Simulation summary

## AgRb2PS4 (P-1)
DFT (PBEsol) results
calculated widest DOS gap near the Fermi level EF: 2.186 eV
calculated ε(lowest unoccupied) − ε(highest occupied): 2.186 eV
experiment: band gap 2.6 eV (298 K, diffuse reflectance)

## low cordierite Al4Mg2Si5O18, neutral Mg antisite on the Al site (site 1 of 2), 58-atom cell
hybrid DFT (HSE06) results
remark: doubtful: the run may have ended in a false, metastable or unconverged electronic or spin state
calculated widest DOS gap near the Fermi level EF: 6.545 eV
calculated ε(lowest unoccupied) − ε(highest occupied): 0.000 eV

## In2AgTe3I (P1), neutral In vacancy (next to 4 Te), 28-atom cell
hybrid DFT (HSE06) results
calculated widest DOS gap near the Fermi level EF: 1.005 eV

## ordered Cd0.6Hg0.2Zn0.2S (P1), Cu incorporated on the Cd sublattice (site 1 of 3), 1 in 9
DFT (PBEsol) results
calculated widest DOS gap near the Fermi level EF: 0.575 eV
calculated ε(lowest unoccupied) − ε(highest occupied): 0.000 eV

## cubic perovskite thallium manganese trichloride (Pm-3m), neutral Li interstitial defect, 30-atom cell
HSE12s results
calculated widest DOS gap near the Fermi level EF: 4.164 eV
calculated ε(lowest unoccupied) − ε(highest occupied): 0.382 eV
total spin moment ms of the cell: 1 μB
largest single-site spin moment (m_max): 4.612 μB

## MgRbSb (P4/nmm)
hybrid DFT (HSE06) results
calculated widest DOS gap near the Fermi level EF: 1.628 eV
calculated ε(lowest unoccupied) − ε(highest occupied): 1.628 eV

## ScNaRb2Br6 (I4/m), I incorporated on the Br sublattice (2-fold site), 1 in 30
hybrid DFT (HSE06) results
calculated widest DOS gap near the Fermi level EF: 4.462 eV
calculated ε(lowest unoccupied) − ε(highest occupied): 4.462 eV

## ilmenite-type magnesium metagermanate, Na incorporated on the Mg sublattice, 1 in 8
DFT (PBEsol) results
calculated widest DOS gap near the Fermi level EF: 3.798 eV
calculated ε(lowest unoccupied) − ε(highest occupied): 0.000 eV
experiment: undoped MgGeO3 (Pbca): optical gap 5.68 eV (polycrystal, 295 K, diffuse reflectance)

## Cu3Na2KP2 (R-3m), Pd incorporated on the Cu sublattice, 1 in 12
hybrid DFT (HSE06) results
calculated widest DOS gap near the Fermi level EF: 0.842 eV
calculated ε(lowest unoccupied) − ε(highest occupied): 0.000 eV

## ZnNiGeO4 (Cmcm), F incorporated on the O sublattice (3-fold site), 4.17% F
OFR2 results
remark: not the ground state; doubtful: the moment doesn't fit the electron count, so bands are partly filled on this k-mesh
calculated widest DOS gap near the Fermi level EF: 0.758 eV
calculated ε(lowest unoccupied) − ε(highest occupied): 0.000 eV

## AlSc4YN6 (Pm), neutral N vacancy (next to 6 Sc), 24-atom cell
hybrid DFT (HSE06) results
calculated widest DOS gap near the Fermi level EF: 0.555 eV
calculated ε(lowest unoccupied) − ε(highest occupied): 0.000 eV

## Al2MgGeO6 (C2/c), In incorporated on the Mg sublattice, 1 in 4
DD-r2SCANH results
calculated widest DOS gap near the Fermi level EF: 2.773 eV
calculated ε(lowest unoccupied) − ε(highest occupied): 2.719 eV
total spin moment ms of the cell: 1 μB
largest single-site spin moment (m_max): 0.352 μB

## ZnHg3Cd2S6 (P3m1), neutral Cd antisite on the Zn site, 48-atom cell
DD-r2SCANH results
calculated widest DOS gap near the Fermi level EF: 1.326 eV
calculated ε(lowest unoccupied) − ε(highest occupied): 1.326 eV

## CdI3 (C2), neutral Ar interstitial, 32-atom cell
DD-r2SCANH results
calculated widest DOS gap near the Fermi level EF: 3.522 eV
calculated ε(lowest unoccupied) − ε(highest occupied): 3.522 eV

## AcKCl4 (P4/mmm), Li incorporated on the K sublattice, 1 in 4
DD-RSH-CAM results
calculated widest DOS gap near the Fermi level EF: 7.757 eV
calculated ε(lowest unoccupied) − ε(highest occupied): 7.757 eV

## tin(IV) sulfide (R-3m), Cr incorporated on the Sn sublattice (site 1 of 2), 1 in 12
rVV10 results
calculated widest DOS gap near the Fermi level EF: 0.450 eV
calculated ε(lowest unoccupied) − ε(highest occupied): 0.000 eV
experiment: SnS2 (P-3m1): band gap 2.28 eV (single crystal, p-type, halogen-free vapor transport, 5% excess sulfur)